Simulation summary

* NbAlN₂ in R-3m, no. 166: LDA density of states within about 0.2 eV of the Fermi level 0.224 states/eV per atom
* Ca₄AsSbO in I4mm, no. 107: SevenNet-0+D3(BJ) (machine-learned potential) shear modulus (Hill average) 23.21 GPa, Young's modulus (Hill average) 60.61 GPa, elastic constant C11 98.30 GPa, elastic constant C12 36.52 GPa, elastic constant C13 34.09 GPa, elastic constant C33 69.18 GPa
* Al₂Ga₂PdGe(11-20) surface in R3m, no. 160, slab thickness = 6.4 Å: GGA-PBE theoretical band gap 0.00 eV
* ordered Hf₀.₅Zr₀.₅Se₂ in P2/c, no. 13, 2D sheet, 1-layer: rev-vdW-DF2 hole mass (harmonic mean over directions) 0.173 m_e
* As₂Se₃, neutral As monovacancy (6-fold site) in a sheet, Se-rich environment, 30 atoms per supercell: PW91 (remark: doubtful: it includes the strain energy of another functional's geometry) formation energy 1.87 eV
* NiPdGeSi in Pmc2₁, no. 26, Cu at the Ni position, 1 out of 8: GGA-PBEsol density of states within about 0.4 eV of the Fermi level 0.295 states/eV per atom
* AlTaTi₂C₂ in P6₃/mmc, no. 194: GGA-PBEsol lattice constant a 3.090 Å, lattice constant c 18.52 Å
* CuPt-ordered GaP₀.₅As₀.₅(11-20) surface, slab thickness = 7.8 Å: PET-OMAD-S (machine-learned potential) surface energy 0.73 J/m²
* BiSbSTe2 in R3m, under +1% of biaxial strain in the (0001) plane: PBE+D3(BJ) lattice constant a 4.239 Å
* L12 MnPt₃(111) surface, slab thickness = 9.1 Å: RPBE magnetic moment 1.13 μB per atom
* ordered PdTeSe₀.₅S₀.₅ in P3m1, no. 156, neutral Se antisite on the Pd site (next to 6 Te), 36-atom host supercell: PBE+D3(BJ) density of states within about 0.4 eV of the Fermi level 0.456 states/eV per atom
* AuCuSnBi in P3m1, (11-20) surface, 4.4 Å film: r²SCAN work function 4.40 eV
* monoclinic KO₃Cl(010) surface, slab thickness = 11.2 Å: HSE06@PBE theoretical smallest direct gap 6.973 eV; vs expt.: bulk KO3Cl (P21/m): band gap 8.0 eV (reflection and photoemission yield spectra)
* NbCrO₄(100) surface in I-4m2, no. 119, slab thickness = 7.7 Å: LDA magnetic moment 0.50 μB per atom
* anti-CdI2-type Ag₂F: GGA-PBEsol (remark: doubtful) density of states within about 0.4 eV of the Fermi level 0.125 states/eV per atom
* GaH₃ in Fd-3m, no. 227: PET-OMat-S (machine-learned potential) bulk modulus 30 GPa
* Bi₂Pt₂ScLu(11-20) surface in R3m, no. 160, slab thickness = 9.3 Å: GGA-PBE surface energy 0.98 J/m²
* TiNbRu2 in P4/mmm: GGA-PBEsol lattice constant a 4.373 Å, lattice constant c 3.097 Å, density 9.614 g/cm³, mean distance to the nearest neighbour 2.679 Å, mean distance from Ru to its 8 nearest neighbours 2.679 Å
* cubic TaC: GGA-PBE (remark: doubtful: it includes the strain energy of another functional's geometry) formation energy -0.64 eV per atom; vs expt.: formation enthalpy -35 kcal/mol (298 K)
* InPd₂Sb in P4/mmm, no. 123: GGA-PBE density of states within about 0.4 eV of the Fermi level 0.370 states/eV per atom
* SnPb₂S₃(010) surface in P2₁/m, no. 11, slab thickness = 4.2 Å: TPSS theoretical smallest direct gap 1.831 eV
* rutile TiO₂(110) surface, slab thickness = 6.4 Å: LDA surface energy 0.65 J/m²; vs expt.: TiO2 (rutile, P42/mnm): mean surface energy 2.2 J/m² (anhydrous surface)
* quartz-type GeO₂(0001) surface, slab thickness = 9.4 Å: PET-OMat-S+D3(BJ) (machine-learned potential) surface energy 1.19 J/m²
* Pt2GeSi in Pmc21: GGA-PBEsol lattice constant a 3.663 Å, lattice constant b 6.008 Å, lattice constant c 5.663 Å, density 13.08 g/cm³, mean distance to the nearest neighbour 2.442 Å, shortest distance between two atoms 2.404 Å